Ga6N5Sb in Pm, neutral oxygen interstitial, 24-atom supercell | r²SCAN | DOS near EF (about ±0.4 eV) 0.089 states/eV per atom
hcp Ni in P6_3/mmc | rMS-RPBEl | DOS near EF (about ±0.4 eV) 1.301 states/eV per atom | spin polarization around the Fermi energy -72.62 % | largest on-site spin moment 0.683 μ_B [experiment: Ni (Fm-3m): ordered moment 0.6 μB (for Ni, reduced to saturation at 0 K)]
Hg3Zn3Se2Te4 in Pmm2, neutral Se vacancy (next to 4 Zn), 24-atom cell, from the pure elements | r²SCAN+D3(BJ)-ATM | ΔEf 3.56 eV
ZrPd3Hg4 in I4/mmm | MACE-MPA-0 (machine-learned potential) | shear modulus (VRH average) 23.99 GPa | VRH Young's modulus 66.59 GPa | maximum phonon frequency at Γ (simulation cell) 176.7 1/cm | Poisson's ratio νH in the Hill approximation 0.388 | aggregate compressional wave velocity VP 3.159 km s⁻¹ | vt (polycrystal) 1.352 km s⁻¹
PH4Br in P4/nmm, neutral interstitial hydrogen, 48-atom supercell | PBEsol0 | computed maximum bandgap in the neighbourhood of the Fermi energy 3.151 eV | computed highest occupied to lowest unoccupied eigenvalue gap 3.151 eV | net spin magnetization integrated over the cell 1 μ_B
Au2CuSn3(100) in C2/m, t_film = 19.5 Å | r²SCAN | mean nearest-neighbor separation 2.697 Å | film thickness t from the outermost nuclear positions 18.36 Å | shortest interatomic distance 2.603 Å
TiMnS4 in P2/m, 2D sheet, 2 monolayers | PBEsol+SOC | net spin moment 0.49 μB per atom
Cd4SnGeO8 in C2/m, neutral hydrogen interstitial, 28-atom supercell | r²SCAN | computed maximum bandgap in the neighbourhood of the Fermi energy 0.663 eV | computed highest occupied to lowest unoccupied eigenvalue gap 0.000 eV
Ca2IrGaO6 in C2/m, aluminum-on-gallium substitution, substituted fraction x = 1/4 | GGA-PBEsol | DOS near EF (about ±0.4 eV) 0.476 states/eV per atom | spin polarization around the Fermi energy -24.47 % | net spin magnetization integrated over the cell 6.49 μ_B | largest on-site spin moment 0.734 μ_B
δ-GaSe in P63mc | HSE06+D3(BJ) | computed maximum bandgap in the neighbourhood of the Fermi energy 1.732 eV | computed highest occupied to lowest unoccupied eigenvalue gap 1.732 eV [experiment: GaSe (P63mc): band gap 2.3 eV (film, 3 layers, 77 K, scanning tunnelling spectroscopy)]
NiCu(10-11) in R-3m, t_film = 4.3 Å | r²SCAN | DOS near EF (about ±0.2 eV) 0.636 states/eV per atom | spin polarization around the Fermi energy -48.89 % | largest on-site spin moment 0.869 μ_B
RbNaTlBi in R3m | r²SCAN | unit-cell parameter a 5.308 Å | cell length c 19.20 Å | ρ 5.548 g/cm^3 | mean nearest-neighbor separation 3.335 Å | shortest interatomic distance 3.074 Å
Hf2Sn(101) in I4/mcm, t_film = 12.9 Å | HLE17 | E_vac − EF 4.13 eV
FeB4 in Pnnm, nickel-on-iron substitution, substituted fraction x = 1/8 | optB88-vdW (remark: doubtful: it includes the strain energy of another functional's geometry) | energy of substitution 1.45 eV
SrMg2Ag4(100) in I4/mmm, t_film = 7.2 Å | r²SCAN (remark: doubtful) | DOS near EF (about ±0.2 eV) 0.444 states/eV per atom
HgZn3S3Te in P3m1 | r²SCAN | computed smallest valence-to-conduction band gap at the same k-point 0.228 eV
Zr2TaNb3N6 in Pm | SG4 | DOS near EF (about ±0.4 eV) 0.329 states/eV per atom
RuPdP in F-43m | MS0 | DOS near EF (about ±0.4 eV) 0.412 states/eV per atom
HfZrTiS6, sheet | GGA-PBEsol | electron affinity (EA) 5.59 eV
MgInGaTe4 in I-4, neutral gallium antisite on the indium site, 35-atom supercell | HSE | computed maximum bandgap in the neighbourhood of the Fermi energy 2.160 eV | computed highest occupied to lowest unoccupied eigenvalue gap 2.160 eV
Ba5BiSbO2 in Cm | HSE | ΔH_mix relative to Ba5Bi2O2 (C2/m) and Ba5Sb2O2 (C2/m) 0.485 meV atom⁻¹
NaPSe3 in P-1, (100) surface, 11.8 Å film | GGA-PBEsol | computed VBM–CBM gap 1.22 eV
Sc5CSe4 in I4/m, sulfur-on-selenium substitution, substituted fraction x = 1/12 | GAM | DOS near EF (about ±0.4 eV) 0.481 states/eV per atom
W3Mo3RuIr in R3, neutral iridium vacancy, 32-atom supercell | r²SCAN | average outward relaxation of the first-neighbor shell around the defect -0.076 Å | largest host-atom relaxation distance 0.099 Å
Nb5W3 in P4/mmm, (110) surface, 11.4 Å film | r²SCAN+SOC | DOS near EF (about ±0.2 eV) 0.896 states/eV per atom
ScNbB3 in Cmcm, (001) surface, 10.9 Å film | optPBE-vdW (remark: doubtful: it includes the strain energy of another functional's geometry) | E_surf 3.25 J/m^2
CrSi(101) in P4/nmm, t_film = 10.3 Å | HSE | computed VBM–CBM gap 0.00 eV [experiment: bulk CrSi (P213): band gap 0 eV (metallic, no gap)]
full-Heusler VRu2Ga(110), t_film = 4.2 Å | r²SCAN | E_surf 2.45 J/m^2
AgHgSI in Pmma | PET-OMat-S (machine-learned potential) | formation enthalpy -0.26 eV per atom
FeCo2Ga4 in I4/mmm | BEEF-vdW (remark: doubtful: the run may have ended in a false, metastable or unconverged electronic or spin state) | DOS near EF (about ±0.4 eV) 0.590 states/eV per atom | largest on-site spin moment 0.007 μ_B
Nb6FeSn2 in P31m | HSEsol | DOS near EF (about ±0.4 eV) 0.538 states/eV per atom
SrCa5Se6 in P-62m | HSE | computed VBM–CBM gap 2.59 eV